Calculations on orthorhombic HgBaSe2 [#26] with HSEsol yield an E_f of -1.3 eV/atom.
With r2SCAN+rVV10, we obtain for rhombohedral silver bismuth diselenide an E_f of -0.3 eV/atom. Measurements on AgBiSe2 (P-3m1) find a formation enthalpy of -94.1 kJ/mol (298 K, EMF).
Calculations on cubic OsBa2H6 [#225] with G₀W₀@r2SCAN yield a calculated Eg,dir − Eg (G0W0, no excitonic effects) of 0.27 eV.
With r2SCAN, we obtain for MgAgAs-type SnAuLu an average volume per atom of 24 Å3/atom. Measurements on it find a volume of 23.58 Å³/atom (diffraction).